When unstrained TaC (Fm-3m) is measured, the volume is 11.04 Å³/atom (diffraction).
Task: estimate the HSEsol result for rock-salt TaC in Fm-3m (+1.5% uniaxial strain along [110]).
Answer: atomic volume 10.9 Å³ per atom

Q: What does PBEsol give for RuRh2Ga3 in P4/mmm, tetragonal?
A: The atomic volume is 13.4 Å³ per atom.

Task: estimate the PBEsol result for BaCuAgSnS3Se in P1, triclinic.
Answer: atomic volume 24.3 Å³ per atom

Q: What does r2SCAN give for LuAlSn in P-6m2, hexagonal?
A: The atomic volume is 22.0 Å³ per atom.

When unstrained GeO2 (P42/mnm) is measured, the volume is 9.21 Å³/atom (diffraction).
Q: What does rigid-ion Morse (force field) give for rutile GeO2 ((110) in-plane biaxial strain of -2.25%)?
A: The atomic volume is 9.1 Å³ per atom.

Task: estimate the MACE-MPA-0 (machine-learned potential) result for LiScPb2O6 in R3 (+1.6% uniaxial strain along [11-20]).
Answer: atomic volume 13.2 Å³ per atom

Task: estimate the rVV10 result for Pt3Se4Te2 in P3m1, trigonal (+1.6% [11-20] uniaxial strain).
Answer: atomic volume 23.3 Å³ per atom

Q: What does r2SCAN give for Ba3SrH6Br2 in Cm, monoclinic?
A: The atomic volume is 20.9 Å³ per atom.

Q: What does PET-OMat-S (machine-learned potential) give for Au2TiAl in Fm-3m, cubic?
A: The atomic volume is 16.8 Å³ per atom.

Q: What does r2SCAN give for Cs2MgI4 in I4/mmm, tetragonal?
A: The atomic volume is 46.8 Å³ per atom.

Task: estimate the HSE06 result for TaNb3Ru2 in Amm2, orthorhombic.
Answer: atomic volume 16.3 Å³ per atom

Q: What does r2SCAN give for MgZn3Se4 in P3m1?
A: The atomic volume is 23.6 Å³ per atom.

Task: estimate the HSE06 result for In5PAs2Sb2 in C2/m, monoclinic.
Answer: atomic volume 24.5 Å³ per atom

Task: estimate the PBEsol result for MgTlO6Cl in P312.
Answer: atomic volume 10.9 Å³ per atom

Task: estimate the PET-OMAD-S (machine-learned potential) result for Al2PSb in Pmc2_1, orthorhombic.
Answer: atomic volume 24.4 Å³ per atom

Q: What does PBEsol give for BaAgGe3 in Fmm2, orthorhombic?
A: The atomic volume is 22.2 Å³ per atom.

When NaKTe (Pnma) is measured, the volume is 33.78 Å³/atom (diffraction).
Task: estimate the SevenNet-0 (machine-learned potential) result for NaKTe in F-43m, cubic.
Answer: atomic volume 40.4 Å³ per atom

Task: estimate the HSE06 result for Hf3VN4 in P-6m2, hexagonal.
Answer: atomic volume 10.8 Å³ per atom

In experiments on Sr2SnS4 (Ama2), the volume is 26.61 Å³/atom (diffraction).
Q: What does HSE06 give for Sr2SnS4 in P2_1/m, monoclinic?
A: The atomic volume is 27.4 Å³ per atom.

Task: estimate the PBEsol result for Ni5In in P-62m, hexagonal.
Answer: atomic volume 11.8 Å³ per atom

Task: estimate the PET-OMat-S (machine-learned potential) result for Pb6S2TeSe3 in Cm, monoclinic.
Answer: atomic volume 29.8 Å³ per atom

Task: estimate the AM05 result for SrMgO4 in C2, monoclinic.
Answer: atomic volume 12.3 Å³ per atom

In experiments on ZnTe (F-43m), the volume is 28.22 Å³/atom (diffraction).
Q: What does PBEsol give for sphalerite ZnTe?
A: The atomic volume is 27.9 Å³ per atom.

Task: estimate the PET-OMAD-S (machine-learned potential) result for In5GaS8 in I-4, tetragonal (-1% [110] uniaxial strain).
Answer: atomic volume 23.0 Å³ per atom